{"compound": "cubic KPd₂H", "space_group": "Fd-3m, no. 227", "method": "DFT (PBEsol)", "remark": "doubtful: the gap is so narrow that the bands may be crossed or inverted", "theoretical energy gap [eV]": 0.1}
{"compound": "tetragonal CsRb₃Mg₄Bi₄", "space_group": "I4mm, no. 107", "method": "HSE06 hybrid DFT", "theoretical energy gap [eV]": 0.9}
{"compound": "rhombohedral In₃Al₂As₂Sb₃", "space_group": "R3m, no. 160", "method": "optB86b-vdW", "theoretical energy gap [eV]": 0.0}
{"compound": "orthorhombic LaInSi", "space_group": "Pmmm, no. 47", "method": "OFR2", "theoretical energy gap [eV]": 0.0}
{"compound": "triclinic CsMgBeBr₅", "space_group": "P1, no. 1", "method": "DD-RSH-CAM", "theoretical energy gap [eV]": 7.6}
{"compound": "trigonal lanthanum yttrium oxide", "space_group": "P-3m1, no. 164", "system": "P = 5 GPa", "method": "r2SCAN meta-GGA", "theoretical energy gap [eV]": 4.4}
{"compound": "tetragonal ZrZnAg", "space_group": "I4mm, no. 107", "method": "HSE06 hybrid DFT", "theoretical energy gap [eV]": 0.0}
{"compound": "scrutinyite (lead dioxide)", "method": "HSE12", "theoretical energy gap [eV]": 0.5, "experimental value": "PbO2 (β, P42/mnm): optical gap = 1.7 eV"}
{"compound": "zinc-blende MgSe", "space_group": "F-43m", "system": "+3% biaxial strain in the (110) plane, other dimensions held", "method": "DFT (PBEsol)", "theoretical energy gap [eV]": 2.2, "experimental value": "unstrained MgSe (zincblende, F-43m): band gap = 4.0 eV"}
{"compound": "KYTe2", "space_group": "R-3m", "method": "r2SCAN+rVV10", "theoretical energy gap [eV]": 1.6}
{"compound": "Ga2Al2N3P", "space_group": "P3m1", "method": "rMS-RPBEl", "theoretical energy gap [eV]": 0.0}
{"compound": "rhombohedral GaAl₂BP₄", "space_group": "R3m, no. 160", "method": "HSE06 hybrid DFT", "theoretical energy gap [eV]": 1.8}
{"compound": "trigonal Al₂B₂P₃As", "space_group": "P3m1, no. 156", "system": "shear strain of +3% between the [0001] and [11-20] directions", "method": "HISS", "theoretical energy gap [eV]": 1.0}
{"compound": "ScAl2N3", "space_group": "I-4m2", "method": "WC", "theoretical energy gap [eV]": 2.3}
{"compound": "rhombohedral BaSrAsI", "space_group": "R3m, no. 160", "system": "-1.6% isotropic strain within the (11-20) plane", "method": "HSE06 hybrid DFT", "theoretical energy gap [eV]": 2.0}
{"compound": "rhombohedral Zr₂VAl₃", "space_group": "R-3m, no. 166", "system": "uniaxially strained by +1.2% along [0001]", "method": "HSE06 hybrid DFT", "theoretical energy gap [eV]": 0.0}
{"compound": "rhombohedral BaNi₃", "space_group": "R-3m, no. 166", "system": "uniaxially strained by +1% along [0001]", "method": "r2SCAN meta-GGA", "theoretical energy gap [eV]": 0.0}
{"compound": "trigonal BaMgS₂O₈", "space_group": "P-3m1, no. 164", "method": "DD-r2SCANH", "theoretical energy gap [eV]": 10.1}
{"compound": "tetragonal silver aluminum selenide", "space_group": "P4₂/m, no. 84", "method": "DFT-LDA", "theoretical energy gap [eV]": 2.3, "experimental value": "AgAlSe2 (I-42d): band gap = 2.55 eV"}
{"compound": "trigonal Eu₂O₂Se", "space_group": "P-3m1, no. 164", "system": "uniaxially strained by -2% along [11-20]", "method": "HSE06 hybrid DFT", "remark": "doubtful", "theoretical energy gap [eV]": 0.8}
{"compound": "tetragonal In₂NAs", "space_group": "P-4m2, no. 115", "system": "(001) in-plane biaxial strain of -2.4%, no out-of-plane cell relaxation", "method": "HSE06 hybrid DFT", "theoretical energy gap [eV]": 0.0}
{"compound": "tetragonal LaAuGa₆", "space_group": "P4/mmm, no. 123", "system": "-1% isotropic strain within the (100) plane", "method": "HSE06 hybrid DFT", "theoretical energy gap [eV]": 0.0}
{"compound": "tetragonal LuInOSe₂", "space_group": "P4/nmm, no. 129", "method": "PBEsol+SOC", "theoretical energy gap [eV]": 0.4}
{"compound": "3C-silver", "system": "uniaxially strained by +1.6% along [111]", "method": "SCAN", "theoretical energy gap [eV]": 0.0, "experimental value": "unstrained Ag (Fm-3m): band gap = 0 eV (a metal, no gap)"}